{"formula": "TaPd2", "sg": "Cmcm", "xc": "PBEsol", "average volume per atom [A^3/atom]": 15.5, "experiment": "TaPd2 (Immm): volume 15.36 Å³/atom (diffraction)"}
{"formula": "Ca1 O5 Ti2", "sg": "C2", "xc": "HSE06", "calculated band gap Eg [eV]": 3.73}